Simulation summary

Within PBE, Y2TaNbO8 in C2 (+1.5% biaxial strain in the (010) plane) is found to have a lattice constant a of 7.152 Å, a lattice constant b of 10.94 Å, a lattice constant c of 5.170 Å, a density of 6.311 g/cm³, a mean distance to the nearest neighbour of 1.974 Å and a shortest distance from Nb to its first shell of neighbours of 1.850 Å.
Within PBEsol, orthorhombic Li2CuF3 in Immm (P = 4.5 GPa) is found to have a lattice constant a of 2.838 Å, a lattice constant b of 4.046 Å, a lattice constant c of 9.264 Å, a density of 4.197 g/cm³, a mean distance to the nearest neighbour of 1.940 Å and a mean distance from the Cu site to its 8 nearest neighbours of 2.356 Å.
orthorhombic ordered Pb2Hf0.5Zr0.5SnO6 in Amm2 was studied in PBEsol, where its lattice constant a equals 8.163 Å, its lattice constant b equals 8.204 Å, its lattice constant c equals 8.356 Å, its density equals 9.068 g/cm³, its mean distance to the nearest neighbour equals 2.127 Å and its shortest distance from O to its first shell of neighbours equals 1.978 Å.
cubic Al2CoRu in Fm-3m (uniaxial strain ∥ [111]: -1.6%) was studied in PBE, where its lattice constant a equals 5.853 Å, its density equals 7.089 g/cm³, its mean distance to the nearest neighbour equals 2.497 Å, its shortest distance from Ru to its first shell of neighbours equals 2.508 Å, its longest distance from Ru to its first shell of neighbours equals 2.543 Å and its mean transverse strain equals 0.376 %.
hexagonal ordered Ta0.5Nb0.5Co3 in P-6m2 (uniaxial strain ∥ [0001]: +2.4%) was studied in PBEsol, where its lattice constant a equals 5.069 Å, its lattice constant c equals 4.191 Å, its density equals 11.17 g/cm³, its mean distance to the nearest neighbour equals 2.440 Å, its shortest distance from Ta to its first shell of neighbours equals 2.536 Å and its longest distance from Ta to its first shell of neighbours equals 2.599 Å.
Li2ZrTeO6 in R3 (-0.8% biaxial strain in the (0001) plane) was studied in PBE, where its lattice constant a equals 5.182 Å, its lattice constant c equals 14.10 Å, its density equals 4.992 g/cm³, its mean distance to the nearest neighbour equals 1.966 Å, its shortest distance from Li to its first shell of neighbours equals 1.991 Å and its longest distance from Li to its first shell of neighbours equals 1.999 Å. As measured, unstrained Li2ZrTeO6 (R3) has a = 5.172, c = 13.847 Å (X-ray diffraction).
Within PBE+D3(BJ), monoclinic SnZnF6 in Pm is found to have a lattice constant a of 4.185 Å, a lattice constant b of 5.664 Å, a lattice constant c of 4.937 Å, a density of 4.650 g/cm³, a mean distance to the nearest neighbour of 1.950 Å and a β of the conventional cell of 114.5 °.
Within PBEsol, tetragonal InSc2Y2N5 in I4/mmm (-2.4% isotropic strain within the (001) plane) is found to have a lattice constant a of 3.245 Å, a lattice constant c of 23.55 Å, a density of 6.061 g/cm³, a mean distance to the nearest neighbour of 2.284 Å, a shortest distance from Y to its first shell of neighbours of 2.295 Å and a longest distance from Y to its first shell of neighbours of 2.551 Å.
Within PBEsol, monoclinic Ni3PtGe2Si2 in Pm (+2.4% isotropic strain within the (100) plane) is found to have a lattice constant a of 5.189 Å, a lattice constant b of 3.539 Å, a lattice constant c of 5.920 Å, a density of 8.744 g/cm³, a mean distance to the nearest neighbour of 2.332 Å and a shortest distance from Ge to its first shell of neighbours of 2.386 Å.
monoclinic AlGa2BN4 in Cm (P = 1.5 GPa) was studied in rVV10, where its lattice constant a equals 13.94 Å, its lattice constant b equals 2.962 Å, its lattice constant c equals 5.252 Å, its density equals 3.854 g/cm³, its mean distance to the nearest neighbour equals 1.687 Å and its shortest distance from N to its first shell of neighbours equals 1.436 Å.
ZrTaC2 in Pmm2 (+1% biaxial strain in the (010) plane) was studied in PBE, where its lattice constant a equals 2.924 Å, its lattice constant b equals 3.134 Å, its lattice constant c equals 5.571 Å, its density equals 9.635 g/cm³, its mean distance to the nearest neighbour equals 2.293 Å and its shortest distance from Ta to its first shell of neighbours equals 2.249 Å.
Within PBE, orthorhombic ordered NbAs0.5P0.5 in Imm2 (+1% isotropic strain within the (001) plane) is found to have a lattice constant a of 3.419 Å, a lattice constant b of 3.467 Å, a lattice constant c of 11.49 Å, a density of 7.110 g/cm³, a mean distance to the nearest neighbour of 2.577 Å and a shortest distance from Nb to its first shell of neighbours of 2.545 Å.
Within PBEsol, CaCd2P2 in P-3m1 (-0.8% uniaxial strain along [11-20]) is found to have a lattice constant a of 4.251 Å, a lattice constant c of 6.944 Å, a density of 5.021 g/cm³, a mean distance to the nearest neighbour of 2.664 Å, a shortest distance from Cd to its first shell of neighbours of 2.593 Å and a longest distance from Cd to its first shell of neighbours of 3.108 Å. When unstrained CaCd2P2 (CaAl2Si2 type, P-3m1) is measured, a = 4.277, c = 7.031 Å (X-ray diffraction) and the density is 4.87 g/cm³ (X-ray density, X-ray diffraction).
rhombohedral PbMgSSe in R3m was studied in PBE, where its lattice constant a equals 4.036 Å, its lattice constant c equals 20.30 Å, its density equals 5.961 g/cm³ and its mean distance to the nearest neighbour equals 2.796 Å.
2H-ScCuO2 in P63/mmc (-3% isotropic strain within the (0001) plane) was studied in PBEsol, where its lattice constant a equals 3.103 Å, its lattice constant c equals 11.49 Å, its density equals 4.867 g/cm³, its mean distance to the nearest neighbour equals 1.885 Å, its shortest distance from Sc to its first shell of neighbours equals 2.079 Å and its longest distance from Sc to its first shell of neighbours equals 2.079 Å. Measurements on unstrained ScCuO2 (P63/mmc) find a = 3.218, c = 11.405 Å (250 K, diffraction).
Within PBE, Co3NiSi8 in I4/mmm (+2% biaxial strain in the (001) plane) is found to have a lattice constant a of 5.495 Å, a lattice constant c of 10.49 Å, a density of 4.823 g/cm³, a mean distance to the nearest neighbour of 2.337 Å, a shortest distance from Co to its first shell of neighbours of 2.334 Å and a longest distance from Co to its first shell of neighbours of 2.339 Å.
Within PBE, orthorhombic Ga3Fe10La in Fmm2 is found to have a lattice constant a of 11.50 Å, a lattice constant b of 11.66 Å and a lattice constant c of 11.71 Å.
Within PBEsol, orthorhombic MnTiCaSrO6 in Pmmm (-0.75% isotropic strain within the (001) plane) is found to have a lattice constant a of 3.796 Å, a lattice constant b of 5.320 Å, a lattice constant c of 5.400 Å, a density of 4.971 g/cm³, a mean distance to the nearest neighbour of 2.033 Å and a shortest distance from Ti to its first shell of neighbours of 1.898 Å.
Within rev-vdW-DF2, orthorhombic MoNb3Se8 in Pmm2 (-1.5% isotropic strain within the (010) plane) is found to have a lattice constant a of 3.365 Å, a lattice constant b of 12.94 Å, a lattice constant c of 5.834 Å, a density of 6.578 g/cm³, a mean distance to the nearest neighbour of 2.576 Å and a shortest distance from Mo to its first shell of neighbours of 2.553 Å.
monoclinic Al6ZnSiN8 in Pm (-0.75% isotropic strain within the (010) plane) was studied in PBE, where its lattice constant a equals 4.986 Å, its lattice constant b equals 6.328 Å, its lattice constant c equals 5.345 Å, its density equals 3.618 g/cm³, its mean distance to the nearest neighbour equals 1.842 Å and its shortest distance from Zn to its first shell of neighbours equals 2.032 Å.
YTiO3 in P63/mmc was studied in PBE, where its lattice constant a equals 3.510 Å, its lattice constant c equals 12.12 Å, its density equals 4.746 g/cm³ and its mean distance to the nearest neighbour equals 2.057 Å.
L12 GaFe3 was studied in PBEsol, where its lattice constant a equals 3.599 Å, its density equals 8.448 g/cm³ and its mean distance to the nearest neighbour equals 2.545 Å. Experiment gives it a = 3.679 Å (diffraction).
tetragonal CeO2 in I41/amd was studied in LDA, where its lattice constant a equals 4.233 Å, its lattice constant c equals 11.62 Å, its density equals 5.491 g/cm³, its mean distance to the nearest neighbour equals 2.209 Å and its shortest distance from Ce to another atom equals 2.209 Å. When CeO2 (Fm-3m) is measured, the density is 7132 kg/m³ (296 K).
orthorhombic Zn3CaO4 in Amm2 (+1% isotropic strain within the (010) plane) was studied in r²SCAN, where its lattice constant a equals 3.416 Å, its lattice constant b equals 7.766 Å, its lattice constant c equals 8.339 Å, its density equals 4.508 g/cm³, its mean distance to the nearest neighbour equals 1.994 Å and its shortest distance from O to its first shell of neighbours equals 1.947 Å.
CuGaAsBr in I212121 was studied in PBE, where its lattice constant a equals 5.847 Å, its lattice constant b equals 5.970 Å, its lattice constant c equals 11.41 Å, its density equals 4.803 g/cm³, its mean distance to the nearest neighbour equals 2.447 Å and its shortest distance from Cu to its first shell of neighbours equals 2.353 Å.
Within r²SCAN, Pb2CdSeTe2 in I4mm is found to have a lattice constant a of 4.455 Å, a lattice constant c of 18.69 Å, a density of 7.709 g/cm³, a mean distance to the nearest neighbour of 3.011 Å, a shortest distance from Cd to its first shell of neighbours of 2.816 Å and a longest distance from Cd to its first shell of neighbours of 3.154 Å.
Within PBE, hexagonal Fe3LaSi2 in P6/mmm (-2.4% isotropic strain within the (0001) plane) is found to have a lattice constant a of 5.177 Å, a lattice constant c of 3.769 Å, a density of 6.884 g/cm³, a mean distance to the nearest neighbour of 2.502 Å, a shortest distance from La to its first shell of neighbours of 2.989 Å and a longest distance from La to its first shell of neighbours of 3.202 Å.
tetragonal NiCa2Si2O7 in P-421m was studied in PBE+U, where its lattice constant a equals 7.902 Å and its lattice constant c equals 5.027 Å.
Within PBE, tetragonal NiMnBa2O6 in P4/mmm is found to have a lattice constant a of 3.928 Å, a lattice constant c of 8.071 Å, a density of 6.459 g/cm³, a mean distance to the nearest neighbour of 2.110 Å, a shortest distance from O to its first shell of neighbours of 1.906 Å and a longest distance from O to its first shell of neighbours of 1.964 Å.
Within PBE+D3(BJ), tetragonal SnCdO2 in P4mm is found to have a lattice constant a of 3.950 Å, a density of 6.542 g/cm³ and a mean distance to the nearest neighbour of 2.214 Å.
Within rev-vdW-DF2, Ga2B2N3As in Pmm2 is found to have a lattice constant a of 3.083 Å, a lattice constant b of 6.769 Å, a lattice constant c of 5.407 Å, a density of 4.091 g/cm³, a mean distance to the nearest neighbour of 1.719 Å and a shortest distance from N to its first shell of neighbours of 1.481 Å.
Within PBEsol, orthorhombic ordered Sn0.25Ge0.75S in Cmmm is found to have a lattice constant a of 7.715 Å, a lattice constant b of 10.89 Å, a lattice constant c of 3.844 Å, a density of 4.780 g/cm³ and a mean distance to the nearest neighbour of 2.687 Å.